Q: What does GGA-PBEsol give for TbPtBi (F-43m) (on the lattice of TbPtSb)?
A: The electronic density of states near the Fermi level (within about 0.2 eV) is 2.704 states/eV per atom, the mean Fermi velocity ⟨v_F⟩ is 0.365 10⁵ m/s, the spin polarisation near the Fermi level is -97.60 % and the largest atomic spin magnetic moment is 5.794 Bohr magnetons.

Q: What does r²SCAN give for AgBaOH (P4/nmm)?
A: The electronic density of states near the Fermi level (within about 0.2 eV) is 0.087 states/eV per atom.

Q: What does LDA give for MoW4Nb3 (#123)?
A: The electronic density of states near the Fermi level (within about 0.2 eV) is 0.498 states/eV per atom.

Q: What does GGA-PBEsol give for Al8Hf (#139)?
A: The electronic density of states near the Fermi level (within about 0.2 eV) is 0.466 states/eV per atom.

Task: estimate the rev-vdW-DF2 result for Hf4N3 (R-3m).
Answer: electronic density of states near the Fermi level (within about 0.2 eV) 0.392 states/eV per atom

Q: What does BEEF-vdW give for GaCdMn4C2 (#187) (in the Mn4ZnGaC2 lattice)?
A: The electronic density of states near the Fermi level (within about 0.2 eV) is 0.539 states/eV per atom, the spin polarisation near the Fermi level is -20.68 % and the largest atomic spin magnetic moment is 2.207 Bohr magnetons.

Q: What does GGA-PBEsol give for Pd4FeSc5 (#123)?
A: The electronic density of states near the Fermi level (within about 0.2 eV) is 0.542 states/eV per atom.

Q: What does r²SCAN give for NiTa (#221) (remark: doubtful: a missing or small moment may come from starting with too little spin, or none)?
A: The electronic density of states near the Fermi level (within about 0.2 eV) is 1.332 states/eV per atom and the mean Fermi velocity ⟨v_F⟩ is 3.413 10⁵ m/s.

Task: estimate the GGA-PBEsol result for NiO (Fm-3m) (+1.6% biaxial strain in the (001) plane, other dimensions held) (remark: not the ground state).
Answer: electronic density of states near the Fermi level (within about 0.2 eV) 0.856 states/eV per atom, mean Fermi velocity ⟨v_F⟩ 3.433 10⁵ m/s, spin polarisation near the Fermi level -18.48 % and largest atomic spin magnetic moment 1.079 Bohr magnetons
When unstrained NiO (Fm-3m) is measured, the ordered moment is 1.81 μB (for Ni, neutron diffraction).

Task: estimate the HSE result for Bi2Zn2Ca (#164).
Answer: electronic density of states near the Fermi level (within about 0.2 eV) 0.028 states/eV per atom

Q: What does vdW-DF-cx give for Y2Ni3AlGe4 (P-4m2) (remark: doubtful)?
A: The electronic density of states near the Fermi level (within about 0.2 eV) is 0.328 states/eV per atom.

Q: What does r²SCAN give for ZnPbSrSb2 (#36) (in the SrSnZnSb2 lattice)?
A: The electronic density of states near the Fermi level (within about 0.2 eV) is 0.057 states/eV per atom.

Q: What does r²SCAN give for tetragonal dimolybdenum boride (uniaxial [001] strain of +0.5%)?
A: The electronic density of states near the Fermi level (within about 0.2 eV) is 0.640 states/eV per atom, the E_strained − E_unstrained is 0.352 meV atom⁻¹ and the uniaxial tensile stress (negative in compression) is 1.788 GPa.

Task: estimate the r²SCAN+D3(BJ) result for Zr2SnSe3Te2S (#8).
Answer: electronic density of states near the Fermi level (within about 0.2 eV) 0.214 states/eV per atom

Q: What does WC give for Pd3AgNb6 (#38)?
A: The electronic density of states near the Fermi level (within about 0.2 eV) is 0.790 states/eV per atom.

Q: What does SCAN+rVV10 give for CuMgS2 (#156)?
A: The electronic density of states near the Fermi level (within about 0.2 eV) is 0.620 states/eV per atom and the mean Fermi velocity ⟨v_F⟩ is 2.983 10⁵ m/s.

Task: estimate the r²SCAN result for Pt2NiPbO6 (#65).
Answer: electronic density of states near the Fermi level (within about 0.2 eV) 0.425 states/eV per atom

Task: estimate the r²SCAN result for BaPbTa2O6 (P4/mmm).
Answer: electronic density of states near the Fermi level (within about 0.2 eV) 0.335 states/eV per atom

Task: estimate the LDA result for 1T-silicon ditelluride.
Answer: electronic density of states near the Fermi level (within about 0.2 eV) 0.493 states/eV per atom and mean Fermi velocity ⟨v_F⟩ 5.486 10⁵ m/s

Task: estimate the r²SCAN result for Ba2Zn7Cd (P-4m2) (-1% uniaxial strain along [110]).
Answer: electronic density of states near the Fermi level (within about 0.2 eV) 0.667 states/eV per atom, E_strained − E_unstrained -0.042 meV atom⁻¹ and uniaxial tensile stress (negative in compression) -0.012 GPa

Task: estimate the GGA-PBEsol result for SnNb (#139) (uniaxial [001] strain of +1.6%).
Answer: electronic density of states near the Fermi level (within about 0.2 eV) 0.786 states/eV per atom, mean Fermi velocity ⟨v_F⟩ 3.606 10⁵ m/s, E_strained − E_unstrained 2.825 meV atom⁻¹ and uniaxial tensile stress (negative in compression) 2.660 GPa

Task: estimate the HSE result for Ir4In3Sn3 (P2/m).
Answer: electronic density of states near the Fermi level (within about 0.2 eV) 0.265 states/eV per atom, Hill-averaged shear modulus G_H 59.51 GPa, VRH Young's modulus 158.6 GPa, Poisson's ratio ν_H in the Hill approximation 0.333, polycrystalline longitudinal elastic wave velocity v_l 4.332 km s⁻¹ and aggregate shear-wave velocity V_S 2.168 km s⁻¹

Q: What does vdW-DF give for Cu7Ag (#225)?
A: The electronic density of states near the Fermi level (within about 0.2 eV) is 0.317 states/eV per atom.

Q: What does r²SCAN give for rock-salt HgSe (Fm-3m)?
A: The electronic density of states near the Fermi level (within about 0.2 eV) is 0.507 states/eV per atom and the mean Fermi velocity ⟨v_F⟩ is 6.120 10⁵ m/s.

Q: What does HSE give for Bi2FeTa6 (#189) (in the Ta6FeSb2 lattice)?
A: The electronic density of states near the Fermi level (within about 0.2 eV) is 0.456 states/eV per atom.

Task: estimate the HSE12 result for CuPt8 (#139).
Answer: electronic density of states near the Fermi level (within about 0.2 eV) 0.589 states/eV per atom

Q: What does r²SCAN+D3(BJ)+SOC give for NbTa5C3 (#157) (in the Hf5NbC3 lattice)?
A: The electronic density of states near the Fermi level (within about 0.2 eV) is 0.225 states/eV per atom.

Task: estimate the WC result for AlPt2Pd2 (#139) (uniaxial [100] strain of +3%).
Answer: electronic density of states near the Fermi level (within about 0.2 eV) 1.014 states/eV per atom

Q: What does GGA-PBEsol give for Mn4NiGa5 (P4/mmm) (on the lattice of Mn4NiAl5)?
A: The electronic density of states near the Fermi level (within about 0.2 eV) is 0.481 states/eV per atom, the spin polarisation near the Fermi level is -27.23 % and the largest atomic spin magnetic moment is 2.333 Bohr magnetons.

Q: What does r²SCAN give for MgCoIrSn (F-43m) (on the lattice of MgRuIrSn)?
A: The electronic density of states near the Fermi level (within about 0.2 eV) is 0.463 states/eV per atom, the mean Fermi velocity ⟨v_F⟩ is 5.833 10⁵ m/s, the spin polarisation near the Fermi level is -6.09 %, the Hill-averaged shear modulus G_H is 58.54 GPa, the VRH Young's modulus is 152.5 GPa and the C11 is 169.2 GPa.

Task: estimate the GGA-PBEsol result for GaCu4Y5 (#123).
Answer: electronic density of states near the Fermi level (within about 0.2 eV) 0.612 states/eV per atom

Q: What does GGA-PBEsol give for isoferroplatinum (Pt3Fe) (under 10 GPa pressure) (remark: not the ground state)?
A: The electronic density of states near the Fermi level (within about 0.2 eV) is 1.188 states/eV per atom, the mean Fermi velocity ⟨v_F⟩ is 3.127 10⁵ m/s, the spin polarisation near the Fermi level is -41.24 % and the largest atomic spin magnetic moment is 3.101 Bohr magnetons.
As measured, Pt3Fe (Pm-3m) at ambient pressure has an ordered moment of 3.3 μB (for Fe, neutron diffraction).